Computed values

scheelite SrWO4 (I41/a); r²SCAN; EFG tensor eigenvalue V$_{zz}$ for Sr -3.05 ×10²¹ V/m²; electric field gradient asymmetry η at the strontium nucleus 0.00; absolute value of the nuclear quadrupole coupling constant of strontium 22.5 MHz; position of the highest-frequency peak in the strontium NQR spectrum 3.75 MHz; EFG tensor eigenvalue V$_{zz}$ for W 12.4 ×10²¹ V/m²; electric field gradient asymmetry η at the tungsten nucleus 0.00 [experiment: quadrupole coupling 22.4 MHz (for Sr, for ⁸⁷Sr, by nuclear magnetic resonance, on a powder)]